DFT results

Pt3Se2Br2 [Immm] was studied in r2SCAN+rVV10, where its volume equals 23.5 Å³/atom.

Li3Mn2Sn2 [P4mm] was studied in r²SCAN, where its volume equals 19.7 Å³/atom.

In the lab, ScI3 (R-3) shows a formation enthalpy of -552 kJ/mol (FeCl3 type, 298 K). ScI₃ [R3̄] was studied in r2SCAN+rVV10, where its energy of formation equals -1.44 eV/atom.

Within r2SCAN+U, Ga₃Fe₃O₈ [C2/m] is found to have a calculated band gap of 0.69 eV.

In experiments on NbTe2 (hexagonal), the density is 7.6 g/cm³ (298 K). Within r2SCAN+D4, NbTe₂ [P3̄m1] is found to have a density of 6.95 g/cm³, an energy above competing phases of 33 meV/atom and a states at Fermi level of 0.68 per eV per atom.

Ni₂TlSbTe₂ [P6₃/mmc] (treated as non-magnetic) was studied in r²SCAN, where its shear modulus equals 15 GPa and its Young's modulus equals 40 GPa.

Within r²SCAN, HfTi2B6 [P6/mmm] is found to have a density of 6.97 g/cm³, an energy above competing phases of 11 meV/atom, a cohesive energy of 6.96 eV/atom and a states at Fermi level of 0.12 per eV per atom.

VCaNaO₄ [Cmcm] was studied in HSE06, where its calculated band gap equals 5.32 eV.

Within r²SCAN, L12 GaPt₃ [Pm3̄m] is found to have a bulk modulus of 240 GPa.

Within r2SCAN+D4, NO₃Cl [P2₁] is found to have a density of 1.97 g/cm³.

ZrHfO₂F₄ [Imm2] was studied in r²SCAN, where its volume equals 13.0 Å³/atom.

Experimentally, KCaF3 (Pnma) has a band gap of 10.86 eV. Within PBE0, KCaF3 [R3c] is found to have a calculated band gap of 9.45 eV.

In experiments on CdSe (sphalerite, F-43m), the band gap is 1.7 eV (300 K, direct). Within r2SCAN+rVV10, zinc-blende CdSe [F4̄3m] (treated as non-magnetic) is found to have a calculated least direct gap of 1.02 eV.

Within r2SCAN+D4, ZrOSe [P4/nmm] is found to have a density of 6.91 g/cm³ and an energy above competing phases of 39 meV/atom.

Within r2SCAN+rVV10, Sn₂LuRbSe₆ [P1] is found to have a density of 5.12 g/cm³ and a cohesive energy of 3.82 eV/atom.

Within mBJ, PtK₂As₂ [Pnma] is found to have a calculated excess of the least direct gap over the band gap in mBJ of 0.07 eV.

Within r2SCAN+rVV10, IrSbTe [Pca2₁] is found to have a volume of 22.1 Å³/atom.

RbVHSe [P4/mmm] was studied in r2SCAN+rVV10, where its density equals 4.24 g/cm³ and its cohesive energy equals 3.51 eV/atom.

NiSr₂O₃Cl [P4/nmm] was studied in r2SCAN+U, where its density equals 4.89 g/cm³, its energy above competing phases equals 16 meV/atom and its states at Fermi level equals 0.19 per eV per atom.

ordered Na₂Se₀.₇₅S₀.₂₅ [I4/mmm] was studied in r²SCAN, where its energy of formation equals -1.26 eV/atom.

Within r²SCAN, Al₄Cu₄Mn₄Y [I4/mmm] is found to have a density of 5.71 g/cm³, a cohesive energy of 3.85 eV/atom and a states at Fermi level of 0.386 per eV per atom.

Within PBE, A15 W₃Si [Pm3̄n] is found to have an energy of formation of -0.05 eV/atom.

MoWSe₂I₂ [Imm2] was studied in r²SCAN, where its energy of formation equals -0.48 eV/atom.

Within r²SCAN, Ba2V3F12 [R3] is found to have a volume of 15.6 Å³/atom.

Ba2FeRuO6 [P-6m2] was studied in r2SCAN+U, where its net moment equals 0.00 μB/atom.

In the lab, AlCuSe2 (I-42d) shows a density of 4.7 g/cm³ (chalcopyrite). Within r²SCAN, chalcopyrite AlCuSe₂ [I4̄2d] is found to have a density of 4.77 g/cm³ and a cohesive energy of 3.89 eV/atom.

Tl2CdSnSe4 [I-42m] was studied in a Pourbaix diagram (r2SCAN+rVV10, with tabulated energies of ions and oxides), where its largest share of its atoms other than O and H that dissolve or leave as gas at pH 7 from −0.7 to 0.7 V equals 88 %, its volume of the solids with oxygen that it turns into where it is least stable at pH 7 from −0.7 to 0.7 V, over its own equals 0.2 and its largest driving force to decompose in water at pH 7 from −0.7 to 0.7 V equals 0.61 eV per atom.

Sc₂Sr₃O₅Cl₂ [I4/mmm] was studied in r²SCAN, where its density equals 4.20 g/cm³, its energy above competing phases equals -2 meV/atom and its cohesive energy equals 5.87 eV/atom.

Within r²SCAN, Be₂MgH₆ [C2/c] is found to have a density of 1.03 g/cm³, an energy above competing phases of 17 meV/atom and a cohesive energy of 2.72 eV/atom.

Ru₃V₄Ge [Im3̄m] was studied in r²SCAN, where its largest atomic moment equals 1.30 μB, its magnetisation equals 0.59 T, its size of the spin polarisation at Fermi level equals 65 % and its lead of parallel spins over the best other order equals 76 meV per magnetic atom.

Within r2SCAN+D4, As4O4Cl12 [I-4] is found to have a density of 2.85 g/cm³ and an energy above competing phases of 64 meV/atom.

When CaO2H2 (P-3m1) is measured, the formation enthalpy is -235.8 kcal/mol (portlandite, 298 K). CaO₂H₂ [P3̄m1] was studied in r2SCAN+rVV10, where its energy of formation equals -2.05 eV/atom.